Computed values

SevenNet-0+D3(BJ) (machine-learned potential) gives C6H6N2O4Se in No. 9 (remark: without LO-TO splitting) a maximum zone-center phonon frequency (no LO-TO splitting) of 3228 cm⁻¹.
PET-OMat-S (machine-learned potential) predicts that HfSc2Cu in P4/mmm (remark: without LO-TO splitting) has a maximum zone-center phonon frequency (no LO-TO splitting) of 197 cm⁻¹.
GGA-PBEsol gives TiMnRu2 in No. 123 (remark: without LO-TO splitting) a maximum zone-center phonon frequency (no LO-TO splitting) of 282 cm⁻¹.
PET-MAD-S 1.6 (machine-learned potential) predicts that Na5InF8 in No. 12 (remark: without LO-TO splitting) has a maximum zone-center phonon frequency (no LO-TO splitting) of 471 cm⁻¹.
EAM (force field) gives CoAg3 in No. 221 (remark: without LO-TO splitting) a maximum zone-center phonon frequency (no LO-TO splitting) of 200 cm⁻¹.
PET-OMAD-S (machine-learned potential) gives Au2AgCu2Zn2 in C2/m (remark: without LO-TO splitting) a maximum zone-center phonon frequency (no LO-TO splitting) of 215 cm⁻¹.
PET-OMat-S (machine-learned potential) gives Ir3PdNi4 in No. 25 (remark: without LO-TO splitting) a maximum zone-center phonon frequency (no LO-TO splitting) of 252 cm⁻¹.
MACE-MPA-0 (machine-learned potential) predicts that Sr8RuRhO12 in No. 148 (remark: without LO-TO splitting) has a maximum zone-center phonon frequency (no LO-TO splitting) of 548 cm⁻¹.
MACE-MPA-0 (machine-learned potential) gives Cd2Ga2O5 in No. 160 (remark: without LO-TO splitting) a maximum zone-center phonon frequency (no LO-TO splitting) of 552 cm⁻¹.
SevenNet-l3i5+D3(BJ) (machine-learned potential) predicts that Cu5FCl4 in No. 139 (remark: without LO-TO splitting) has a maximum zone-center phonon frequency (no LO-TO splitting) of 260 cm⁻¹.
HSE predicts that TiPtNi2Ge2 in No. 99 (remark: without LO-TO splitting) has a maximum zone-center phonon frequency (no LO-TO splitting) of 291 cm⁻¹.
GGA-PBEsol gives RbKCdO2 in No. 107 (remark: without LO-TO splitting) a maximum zone-center phonon frequency (no LO-TO splitting) of 630 cm⁻¹.
As measured, unstrained PbTe (Fm-3m) has a highest zone-centre phonon of 31.7 cm⁻¹ (a transverse optical mode, at 300 K). r²SCAN gives PbTe in No. 186 (on the lattice of HgTe) (remark: without LO-TO splitting) a maximum zone-center phonon frequency (no LO-TO splitting) of 167 cm⁻¹.
PET-OMat-S (machine-learned potential) predicts that InNi3Sn3 in No. 8 (remark: without LO-TO splitting) has a maximum zone-center phonon frequency (no LO-TO splitting) of 233 cm⁻¹.
GGA-PBEsol gives Rh2CuAl3 in P4/mmm (remark: without LO-TO splitting) a maximum zone-center phonon frequency (no LO-TO splitting) of 379 cm⁻¹.
PBEsol+D3(BJ) predicts that MgHg3S2Se2 in No. 160 (remark: without LO-TO splitting) has a maximum zone-center phonon frequency (no LO-TO splitting) of 330 cm⁻¹.
CHGNet 0.3.0+D3(BJ) (machine-learned potential) gives C4H8I4Sn in No. 114 (at 4.5 GPa) (remark: without LO-TO splitting) a maximum zone-center phonon frequency (no LO-TO splitting) of 3084 cm⁻¹.
PET-MAD-S 1.6 (machine-learned potential) predicts that Pb3Sn3Se2Te4 in C2/m (remark: without LO-TO splitting) has a maximum zone-center phonon frequency (no LO-TO splitting) of 126 cm⁻¹.
GGA-PBEsol gives RbCs5As2 in P3m1 (remark: without LO-TO splitting) a maximum zone-center phonon frequency (no LO-TO splitting) of 93 cm⁻¹.
MACE-MPA-0 (machine-learned potential) predicts that CaZrO3 in No. 140 (remark: without LO-TO splitting) has a maximum zone-center phonon frequency (no LO-TO splitting) of 791 cm⁻¹.
MACE-MPA-0 (machine-learned potential) predicts that Hf4NbGa3 in I4/mmm (remark: without LO-TO splitting) has a maximum zone-center phonon frequency (no LO-TO splitting) of 174 cm⁻¹.
GGA-PBEsol predicts that GaAlBP3 in No. 8 (remark: without LO-TO splitting) has a maximum zone-center phonon frequency (no LO-TO splitting) of 690 cm⁻¹.
HSE predicts that Ta6FeSb2 in No. 189 (remark: without LO-TO splitting) has a maximum zone-center phonon frequency (no LO-TO splitting) of 260 cm⁻¹.
PET-OMat-S (machine-learned potential) predicts that TaNb5As6 in Amm2 (remark: without LO-TO splitting) has a maximum zone-center phonon frequency (no LO-TO splitting) of 268 cm⁻¹.
GGA-PBEsol predicts that YGaO3 in Pm-3m (remark: without LO-TO splitting) has a maximum zone-center phonon frequency (no LO-TO splitting) of 739 cm⁻¹.
PET-OMat-S (machine-learned potential) predicts that Ru3Cu2Al5 in No. 10 (remark: without LO-TO splitting) has a maximum zone-center phonon frequency (no LO-TO splitting) of 402 cm⁻¹.
MACE-MPA-0 (machine-learned potential) gives TiCo4Ir in F-43m (remark: without LO-TO splitting) a maximum zone-center phonon frequency (no LO-TO splitting) of 286 cm⁻¹.
PET-OMat-S+D3(BJ) (machine-learned potential) predicts that SbPOCl8 in No. 62 (at 1.5 GPa) (remark: without LO-TO splitting) has a maximum zone-center phonon frequency (no LO-TO splitting) of 1092 cm⁻¹.
PET-OMat-S (machine-learned potential) predicts that Sn7Ge4Si in No. 156 (remark: without LO-TO splitting) has a maximum zone-center phonon frequency (no LO-TO splitting) of 305 cm⁻¹.
PET-OMat-S (machine-learned potential) predicts that Mn4Fe2GaGe in No. 47 (remark: doubtful: it relaxed to a cell whose proportions differ from the given one's by over 8%; without LO-TO splitting) has a maximum zone-center phonon frequency (no LO-TO splitting) of 291 cm⁻¹.
MACE-MPA-0 (machine-learned potential) gives TiGeSi2O8 in No. 6 (remark: without LO-TO splitting) a maximum zone-center phonon frequency (no LO-TO splitting) of 880 cm⁻¹.
MACE-MPA-0 (machine-learned potential) gives LaCuGe in No. 187 (remark: without LO-TO splitting) a maximum zone-center phonon frequency (no LO-TO splitting) of 180 cm⁻¹.